Calculated properties

ZrSn$_2$S$_2$Se$_4$ (Cm, No. 8), at 4 gigapascals by PET-OMat-S+D3(BJ) (machine-learned potential) => atomic volume 22.3 Å³ per atom
InPd$_6$Te (P4/mmm, No. 123), +2% axial strain in the [110] direction by SevenNet-l3i5 (machine-learned potential) => E$_{strain}$ 1.830 meV/atom, uniaxial stress (tension positive) 1.662 GPa
double perovskite La$_2$NiPtO$_6$, antiferromagnetic order between adjacent (001) planes by r2SCAN => net spin moment 0.00 μ_B/atom
CoB (P6$_3$/mmc, No. 194) by MACE-MPA-0 (machine-learned potential) => atomic volume 8.2 Å³ per atom [experiment: CoB (Pnma): volume = 7.86 Å³/atom (diffraction)]
Pb$_3$SnS$_4$ (C2/c, No. 15) by SOGGA => formation energy per atom -0.51 eV per atom
Ti2MnRh2PdGa2 (P-4m2) by PBEsol => formation energy per atom -0.73 eV per atom
ScSiSe$_3$ (R-3, No. 148), +1.5% equibiaxial strain in (0001) by r²SCANh => calculated lowest direct bandgap 2.221 eV
AgO (P21/c) by PBEsol => atomic volume 13.3 Å³ per atom [experiment: volume = 13.33 Å³/atom (diffraction)]
HfSnMgN (Cmcm, No. 63) by PBEsol (remark: doubtful: it includes the strain energy of another functional's geometry) => formation energy per atom -0.25 eV per atom
Au$_5$Bi (P2/m, No. 10) by LDA => D(E) averaged from about 0.2 eV below to about 0.2 eV above E$_F$ 0.302 states/eV per atom
C$_3$H$_5$AuClN (P2$_1$/m, No. 11) by HSE06+D3 => unit-cell edge length a 4.441 Å, cell length b 6.378 Å, unit cell dimension c 10.06 Å, D$_{calc}$ 3.359 g/cm^3, mean NN distance 1.285 Å, β (conventional cell) 93.78 deg [experiment: a = 4.463, b = 6.301, c = 10.063 Å (single crystal, 203 K, single-crystal X-ray diffraction, on the paper's own axes)]
Y$_2$TiMoCSi$_2$ (Cm, No. 8), Cm configuration, 33% heteroatomic pairs by HSE06 => calculated energy gap 0.00 eV
WMo$_6$ (I4/mmm, No. 139) by r2SCAN => unit-cell edge length a 3.157 Å, unit cell dimension c 22.10 Å, D$_{calc}$ 11.45 g/cm^3, mean NN distance 2.734 Å
IrCo$_4$Al$_5$ (P4/mmm, No. 123) by LDA => D(E) averaged from about 0.2 eV below to about 0.2 eV above E$_F$ 0.435 states/eV per atom
SnV$_2$S$_5$Te (P3m1, No. 156), +0.5% equibiaxial strain in (0001) by r2SCAN => D(E) averaged from about 0.2 eV below to about 0.2 eV above E$_F$ 0.136 states/eV per atom, spin polarization near E$_F$ 84.01 %, largest local spin magnetic moment μ$_{spin}$ 1.276 Bohr magnetons
Mg$_3$NiO$_4$ (Cmmm, No. 65) by PBEsol+SOC => largest local spin magnetic moment μ$_{spin}$ 1.532 Bohr magnetons, largest magnitude of the atomic orbital moment μ$_L$ 0.135 Bohr magnetons
V$_3$Nb$_2$Al (P4/mmm, No. 123) by PET-OMat-S (machine-learned potential) => elastic stiffness constant C$_{44}$ 7.77 GPa, Voigt-Reuss-Hill Poisson ratio ν$_{VRH}$ 0.425, longitudinal sound velocity v$_l$ (polycrystalline) 5.338 km s⁻¹, transverse elastic wave velocity in the polycrystal 1.926 km s⁻¹, Debye temperature (elastic) 260.9 K
BaMn$_2$PBi (I4mm, No. 107) by PBEsol (remark: not the ground state) => atomic volume 21.2 Å³ per atom
ordered CsBa$_{0.5}$Sr$_{0.5}$TeF (P4mm, No. 99), at 1.5 gigapascals by GLLB-SC => calculated energy gap 3.04 eV
Fe2Co3Cu3 (P-4m2) by EAM (force field) => incompressibility 128 GPa
CsBiCl$_6$ (R-3m, No. 166), keeping the CsSbCl$_6$ lattice by HSE06 => calculated energy gap 1.82 eV
ScSbSe$_3$ (P2$_1$/m, No. 11), biaxially strained by +1.6% in the (001) plane, cell otherwise fixed by r²SCAN+D3(BJ) => electron effective mass m* 0.70 m_0
Al8PAs5Sb2 (R3m), -1% biaxial strain in the (11-20) plane by PBEsol => atomic volume 23.8 Å³ per atom
PbZrO$_3$ (R-3c, No. 167) by PBEsol => calculated energy gap 2.68 eV
Ag2AlInS2Te2 (C2) by evGW@r²SCAN => calculated lowest direct bandgap 1.810 eV
ZrTaNb$_6$ (Amm2, No. 38) by TASK => D(E) averaged from about 0.2 eV below to about 0.2 eV above E$_F$ 1.330 states/eV per atom
Ti3Co7 (C2/m) by r²SCAN-L => D(E) averaged from about 0.2 eV below to about 0.2 eV above E$_F$ 0.997 states/eV per atom
LiTePSe (R3m) by HSE06 => electron effective mass m* 0.07 m_0
MoCu$_3$ (Fm-3m, No. 225) by TM => calculated energy gap 0.00 eV
Sn$_2$Cd$_3$S$_3$Se$_2$ (Imm2, No. 44) by r2SCAN => atomic volume 30.1 Å³ per atom
ordered Cs$_{0.5}$Na$_{0.5}$Br (P4/nmm, No. 129), biaxially strained by +1.5% in the (001) plane, cell otherwise fixed by mTASK => calculated lowest direct bandgap 8.565 eV
InSnSe (R-3m, No. 166), keeping the InSnTe lattice by r²SCAN+D3(BJ) => mean NN distance 2.770 Å, average of the 3 shortest interatomic distances from the Se site 2.764 Å